Computed values

r2SCAN+D3(BJ) run on p-chloranil (C6Cl4O2), under biaxial strain of -0.75% in the (001) plane finished: volume = 16.5 Å³ per atom [measured: unstrained C6Cl4O2 (P21/c): volume = 17.01 Å³/atom (100 K, diffraction)]
PBEsol run on monoclinic ordered MnSi0.5Ge0.5 (P2_1) (remark: without LO-TO splitting) finished: top optical phonon = 451 cm⁻¹
r2SCAN+D3(BJ) run on tetragonal ordered AlP0.5As0.5 (P4/mmm) finished: density of states within about 0.2 eV of the Fermi level = 0.303 states/eV per atom, mean Fermi velocity = 5.726 10⁵ m/s
PBEsol run on orthorhombic Sn2CuAuPd4 (Pmmm), under biaxial strain of -3% in the (001) plane finished: density of states within about 0.2 eV of the Fermi level = 0.523 states/eV per atom, energy relative to the unstrained cell = 17.03 meV/atom, mean in-plane stress, positive in tension = -6.299 GPa
HSE06@PBE run on trigonal PbAs2O6 (P-31m), P = 7.5 GPa finished: calculated band gap = 3.32 eV
SCAN+rVV10 run on tetragonal AlAgSiTe4 (I-4), uniaxial [001] strain of +0.8% finished: hole mass (harmonic mean over directions) = 0.290 m_e, energy relative to the unstrained cell = 0.182 meV/atom, uniaxial stress, positive in tension = 0.257 GPa
r2SCAN run on trigonal Nb2CN (P-3m1) finished: lattice constant a = 3.036 Å, lattice constant c = 16.43 Å, density = 8.045 g/cm³, mean distance to the nearest neighbour = 2.199 Å, shortest distance from C to its first shell of neighbours = 2.170 Å, longest distance from C to its first shell of neighbours = 2.241 Å
PET-MAD-S 1.6 (machine-learned potential) run on tetragonal In3Co (P4_2/mnm) finished: volume = 20.4 Å³ per atom [measured: volume = 20.68 Å³/atom (diffraction)]
MACE-MPA-0+D3(BJ) (machine-learned potential) run on monoclinic ordered Hf0.5Zr0.5Se1.75Te0.25 (Pm), uniaxial [100] strain of +0.75% finished: energy relative to the unstrained cell = 0.438 meV/atom, uniaxial stress, positive in tension = 0.746 GPa
TASK run on wurtzite-stannite copper zinc tin sulfide finished: calculated band gap = 0.91 eV
r2SCAN run on tetragonal MgAu4Ca5 (P4/mmm) finished: lattice constant a = 3.649 Å, lattice constant c = 18.79 Å, density = 6.719 g/cm³, mean distance to the nearest neighbour = 3.145 Å, shortest distance from Au to its first shell of neighbours = 3.084 Å, longest distance from Au to its first shell of neighbours = 3.162 Å
PBEsol run on orthorhombic MnO2 (manganese dioxide) (Pnnm), under biaxial strain of +1.5% in the (001) plane finished: net moment = 0.00 μB per atom